HSE12s+SOC gives CaIrGaSn [Cmc21] (pressure: 1.5 GPa) a density of states within about 0.2 eV of the Fermi level of 0.383 states/eV per atom.
PBEsol gives La2LuAg [I4/mmm] a density of states within about 0.2 eV of the Fermi level of 1.171 states/eV per atom.
PBEsol predicts that W2VCr2N5 [R3m] (remark: doubtful) has a density of states within about 0.2 eV of the Fermi level of 0.505 states/eV per atom, a spin polarisation near the Fermi level of -3.47 % and a largest spin moment on one atom of 2.535 μB.
PBEsol gives HgGe2SnSe4 [Cmmm] (constrained to the HgGe2SnS4 lattice) a density of states within about 0.2 eV of the Fermi level of 0.294 states/eV per atom.
Measurements on NbCo2Al (Fm-3m) find an ordered moment of 0.67 μB (for Co). r2SCAN predicts that Heusler NbCo2Al [Fm-3m] has a density of states within about 0.2 eV of the Fermi level of 0.210 states/eV per atom, a mean Fermi velocity of 4.509 10⁵ m/s, a spin polarisation near the Fermi level of 99.98 % and a largest spin moment on one atom of 1.181 μB.
r2SCAN gives SrPd2In [Pmma] (-1% biaxial strain in the (001) plane) a density of states within about 0.2 eV of the Fermi level of 0.379 states/eV per atom, an energy relative to the unstrained cell of 1.889 meV/atom and a mean in-plane stress, positive in tension of -1.351 GPa.
PBEsol gives gadolinium copper oxide [I4/mmm] (pressure: 4 GPa) a density of states within about 0.2 eV of the Fermi level of 0.118 states/eV per atom, a spin polarisation near the Fermi level of 18.21 % and a largest spin moment on one atom of 6.770 μB.
LDA predicts that IrCu3 [C2/m] (+1% biaxial strain in the (001) plane) has a density of states within about 0.2 eV of the Fermi level of 0.671 states/eV per atom and a mean Fermi velocity of 3.814 10⁵ m/s.
HSE06 predicts that D0a NbNi3 has a density of states within about 0.2 eV of the Fermi level of 0.397 states/eV per atom.
r2SCAN predicts that perovskite-type Mn4C [Pm-3m] (uniaxially strained by +2.4% along [001]) has a density of states within about 0.2 eV of the Fermi level of 0.816 states/eV per atom, a spin polarisation near the Fermi level of -22.69 % and a largest spin moment on one atom of 3.951 μB.
r2SCAN predicts that Cu3Au-type Ni3Sn (uniaxially strained by +2.4% along [001]) (remark: doubtful: the average over energy may be far from the value at the Fermi level itself, and can even change the other way) has a density of states within about 0.2 eV of the Fermi level of 0.670 states/eV per atom.
PBEsol gives ZrW2MoC4 [C2/m] a density of states within about 0.2 eV of the Fermi level of 0.410 states/eV per atom.